Calculations on ZnCd5Se2Te4 (P3m1) with r2SCAN+D4 yield a cell volume per atom of 31.5 Å³/atom.
With LAK, we obtain for zinc-blende InSb (+2% [110] uniaxial strain) a strain-induced change in total energy of 2.344 meV per atom and a uniaxial stress (tension positive) of 1.104 GPa.
With MACE-MPA-0 (machine-learned potential), we obtain for calcium ferrite-type SrIn₂O₄ an enthalpy of formation of -2.12 eV atom⁻¹.
Calculations on geikielite (MgTiO3) (R-3) (+3% biaxial strain in the (11-20) plane) with HISS yield a computed E_gap of 5.86 eV. In the lab, unstrained MgTiO3 (geikielite, R-3) shows a band gap of 3.7 eV.
With BLYP, we obtain for L10 CoPt (#123) (+1.2% [110] uniaxial strain) a density of states within about 0.2 eV of the Fermi energy of 1.120 states/eV per atom, a Fermi velocity averaged over the Fermi surface of 3.841 10⁵ m/s, a spin polarisation near the Fermi level of -65.69 % and a highest spin magnetic moment among all atomic sites of 1.948 Bohr magnetons. When CoPt (P4/mmm) is measured, the ordered moment is 1.7 μB (for Co, on a powder).
With rVV10, we obtain for Ge2S3Te (P3m1) a bulk modulus B of 39 GPa.
Calculations on B2 AlIr with DFT-PBEsol yield a bulk modulus B of 248 GPa.
Calculations on orthorhombic KCN (#59) with DFT-HSE06 yield a computed E_gap of 6.96 eV.